With PBE, we obtain for Ba2ZnBiSb (barium zinc bismuth antimonide) (space group Ima2) (+2.4% biaxial strain in the (100) plane, other dimensions held) a calculated band gap of 0.30 eV.
Calculations on In3GaTeSe3 (space group Pm) with LDA (remark: doubtful: the gap is so narrow that the bands may be crossed or inverted) yield a calculated smallest direct gap of 0.145 eV.
Calculations on ZrTi3O8 (space group C222) (+1.5% uniaxial strain along [010], other dimensions held) with r2SCAN+rVV10 yield a mean electron mass of 0.72 electron masses.
With vdW-DF-cx, we obtain for MgCuO2 (magnesium copper oxide) (space group P-6m2) a volume of 11.1 Å³ per atom.
Calculations on Ga3PAs2 (space group Cmc21) with PBEsol yield a volume of 21.7 Å³ per atom.
Calculations on RbFeCl3 (space group P63/mmc) (-2% biaxial strain in the (0001) plane) with r2SCAN yield a strain normal to the (0001) plane of 0.834 %.
Calculations on W3Ta5 (space group P2/m) with EAM (force field) yield a shear modulus (Hill average) of 94.91 GPa, a Young's modulus (Hill average) of 250.1 GPa, a Poisson's ratio (Hill average) of 0.318, a longitudinal speed of sound in a polycrystal of 4.484 km/s, a transverse speed of sound in a polycrystal of 2.318 km/s and an elastic Debye temperature of 299.8 K.
Calculations on PbNbO3 (lead niobium oxide) (space group Pm-3m) with PW91 yield a density of states within about 0.2 eV of the Fermi level of 0.379 states/eV per atom.
Experiment gives Cu (Fm-3m) a volume of 11.81 Å³/atom (diffraction). With PBE, we obtain for face-centered cubic copper a volume of 12.0 Å³ per atom.
Calculations on Nb2TiMoO8 (niobium titanium molybdenum oxide) (space group Pmmm) with PBEsol yield an energy of formation of -2.58 eV per atom.
Experiment gives GaPO4 (P3121) a band gap of 7.1 eV. Calculations on low-cristobalite gallium phosphate with HSE06@PBE yield a calculated smallest direct gap of 6.272 eV.
Experimentally, unstrained SnSb (Fm-3m) has a volume of 28.79 Å³/atom (diffraction). Calculations on SnSb (tin antimonide) (space group P4/mmm) (-0.75% uniaxial strain along [110]) with PBE+D3(BJ) yield a volume of 28.2 Å³ per atom.